Computed values

Compound	Space group	System	Method	Remark	Result	measured
Co4Al3Fe	Im-3m, No. 229	neutral cobalt vacancy (V_Co), cell size N_atoms = 32	DFT-PBE	-	average outward breathing displacement of the defect's nearest neighbours -0.069 Å; largest host-atom relaxation distance 0.072 Å	-
Al2NP	P3m1, No. 156	-	DFT-PBEsol	doubtful: it includes the strain energy of another functional's geometry	ΔHf -0.71 eV per atom	-
cubic CuSe2	-	copper-site cobalt (Co_Cu), 1-in-8 replacement	DFT-PBEsol	-	N(E) within ~0.4 eV of EF 0.532 states/eV per atom	-
CoCuAl2	P4/mmm	(110) surface, 12.2 Å film	DFT-PBE	-	N(E) within ~0.2 eV of EF 0.458 states/eV per atom; spin polarization P close to the Fermi level -9.27 %; largest on-site spin moment 0.554 Bohr magnetons	-
AlIn3N4	P-43m	-	PET-OMat-S (machine-learned potential)	-	polycrystalline transverse sound velocity 3.385 km s⁻¹; Debye characteristic temperature from elastic data 460.1 K	-
Si2CGe	P-4m2, No. 115	germanium-site arsenic (As_Ge), 1-in-8 replacement	DFT (LDA)	doubtful: it includes the strain energy of another functional's geometry	ΔE_sub 0.11 eV	-
ordered Ge1.5Si1.5N4	R-3m, No. 166	neutral germanium-on-silicon antisite (Ge_Si) (6-fold site), 28-site supercell, all Δμ = 0 relative to the elemental phases	DFT (LDA)	doubtful: it includes the strain energy of another functional's geometry	energy of formation 2.65 eV	-
W2MoN3	P3m1, No. 156	-	DFT-PBEsol	-	N(E) within ~0.4 eV of EF 0.689 states/eV per atom	-
body-centered cubic Nb (111) surface	-	thickness t = 9.4 Å	optB88-vdW	-	N(E) within ~0.2 eV of EF 1.378 states/eV per atom	-
Sc4AlInN6	C2/m	Cd substituting for Sc (site 1 of 2), 1 in 8	r2SCAN+rVV10	-	M_tot per cell 1 Bohr magnetons; largest on-site spin moment 0.186 Bohr magnetons	-
PdS	P4_2/mmc, No. 131	-	DFT-PBEsol	-	elastic tensor component C44 12.69 GPa; polycrystalline Poisson's ratio ν (Hill average) 0.418; polycrystalline longitudinal sound velocity 4.775 km s⁻¹; polycrystalline transverse sound velocity 1.794 km s⁻¹; Debye characteristic temperature from elastic data 229.7 K	-
CoAgAl2	P4/mmm, No. 123	-	DFT-PBEsol	-	volume 13.6 Å³ per atom	-
HfGeSi2O8	C222, No. 21	-	DFT-PBE	doubtful: it includes the strain energy of another functional's geometry	excess enthalpy over a mechanical mixture of I-4m2 HfSiO4 and I-4m2 GeSiO4 37.57 meV atom⁻¹	-
BiSbS3	R3m, No. 160	isolated sheet, thickness of 2 layers	HSE06@PBE	-	calculated lowest direct band-gap energy E_dir 1.073 eV	-
α-PbO2-type SnO2	Pbcn	-	DFT-HSE06	-	calculated Eg 2.54 eV	SnO2 (Pbcn): band gap = 3.74 eV (film, optical transmission)
hcp Cd (10-10) surface	P6_3/mmc, No. 194	thickness t = 10.2 Å	RPBE+D3	-	WF 3.88 eV	Cd (P63/mmc): work function = 4.17 eV
TiNbO4 (100) surface	Cmmm, No. 65	thickness t = 6.6 Å	DFT-PBEsol	-	surface energy σ 0.64 J/m²	-
In2GaAlSb4	R3m, No. 160	-	DFT-PBE	-	ΔHf -0.12 eV per atom	-
LiO4I	I4_1/a, No. 88	isolated sheet, thickness of 5 layers	PBEsol+D3	-	cleavage energy Ecl 0.74 J/m²	-
NaV3O8	P2_1/m, No. 11	neutral oxygen vacancy (Vac_O) (site 6 of 8), 48-site supercell, all Δμ = 0 relative to the elemental phases	DFT-PBEsol	-	energy of formation 2.87 eV	-
Ta2Mo (001) surface	Fmmm, No. 69	thickness t = 20.4 Å	SCAN	-	N(E) within ~0.2 eV of EF 0.916 states/eV per atom	-
AgAl3	C2/m	-	DFT (LDA)	doubtful	N(E) within ~0.4 eV of EF 0.311 states/eV per atom	-
Be6MnFeCo2Zn6	I-42m, No. 121	-	SevenNet-l3i5 (machine-learned potential)	-	volume 11.1 Å³ per atom	-
Ta2F	Fmmm, No. 69	neutral tantalum vacancy (V_Ta), 36-atom host supercell, Ta-rich regime	DFT-r2SCAN	-	energy of formation 1.34 eV	-